DFT results

compound & space group & system & experimental value & functional & remark & result \\
\hline
Zr$_2$N$_2$AtI & No. 15 & - & - & r²SCAN+rVV10 & doubtful: it includes the strain energy of another functional's geometry & formation energy -1.76 eV per atom \\
ZrPt$_3$Se$_5$Te$_3$ & No. 156 & neutral vacant selenium site (Vac$_{\mathrm{Se}}$) (site 3 of 5), calculated in a cell of 36 atoms & - & LDA & - & density of states within about 0.4 eV of the Fermi level 0.389 states/eV per atom \\
TlHfSe$_2$Cl & No. 11 & - & - & HSE06 & - & calculated widest gap near the Fermi level 1.773 eV; calculated gap between filled and empty levels 1.773 eV \\
TlAlF4 & C2/c & neutral F vacancy (1-fold site), 24-atom cell, from the pure elements & - & r²SCAN+rVV10 & - & formation energy 6.19 eV \\
ordered W$_{0.75}$Mo$_{0.25}$S$_2$ & No. 187 & neutral tungsten-on-molybdenum antisite (W$_{\mathrm{Mo}}$), calculated in a cell of 48 atoms & W0.75Mo0.25S2 (alloy, P63/mmc): optical gap 1.9 eV (1 layer, reflectance contrast at room temperature) & CAM-B3LYP & - & calculated widest gap near the Fermi level 4.226 eV; calculated gap between filled and empty levels 4.226 eV \\
SrY$_2$Sn$_9$ & No. 123 & tin-site antimony (Sb$_{\mathrm{Sn}}$) (site 1 of 4), substitution level 1/18 & - & rev-vdW-DF2 & - & density of states within about 0.4 eV of the Fermi level 0.517 states/eV per atom \\
CdHg6SeTeS5 & Cm & - & - & r²SCAN-L & doubtful: it includes the strain energy of another functional's geometry & energy of mixing from CdHg6SeTe6 and CdHg6SeS6 in the Imm2 structure 5.400 meV/atom \\
ordered Hf$_{0.5}$Ti$_{0.5}$N(001) surface & No. 141 & 4.4-Å-thick slab & - & HLE17 & doubtful: the run may have ended in a false, metastable or unconverged electronic or spin state & work function 2.67 eV \\